NbTaBaF6 (P312)
functional: PET-MAD-S 1.6 (machine-learned potential)
ΔEf: -2.95 eV per atom

Sr3As2 (P-3m1)
functional: vdW-DF3-opt2
ΔEf: -1.16 eV per atom
experimental value: Sr3As2 (phase not stated): formation enthalpy -147.3 kcal/mol (298 K)

WZrTa2C2 (P3m1)
functional: DFT-HSE06
remark: doubtful: it includes the strain energy of another functional's geometry
ΔEf: -0.59 eV per atom

PdRb2F2Br2 (Pmm2)
functional: SevenNet-0 (machine-learned potential)
ΔEf: -1.67 eV per atom

SnGaAg (Fmmm)
functional: DFT-r2SCAN
ΔEf: 0.15 eV per atom

Pt4Si5Ge3 (P-43m)
functional: DFT-r2SCAN
ΔEf: -0.35 eV per atom

SiSe2 (P21/c)
functional: r²SCAN+D4
ΔEf: -0.51 eV per atom
experimental value: SiSe2 (Ibam): formation enthalpy -180 kJ/mol, or -0.61 eV/atom (298 K, thermochemical tables)

Ca2SrTeO6 (R-3)
functional: PBEsol+D3(BJ)
remark: doubtful: it includes the strain energy of another functional's geometry
ΔEf: -2.51 eV per atom

ordered Nb2.5Ta0.5Ir (P-4m2)
functional: AM05
remark: doubtful: it includes the strain energy of another functional's geometry
ΔEf: -0.43 eV per atom

rock-salt AlP (Fm-3m)
functional: RPA@r²SCAN
ΔEf: -0.45 eV per atom
experimental value: AlP (F-43m): formation enthalpy -39.3 kcal/mol (298 K)

NiV3Ta2 (R-3m)
functional: rSCAN
remark: doubtful: it includes the strain energy of another functional's geometry
ΔEf: -0.15 eV per atom

SnAgLa2 (Fm-3m)
functional: DFT-r2SCAN
ΔEf: -0.60 eV per atom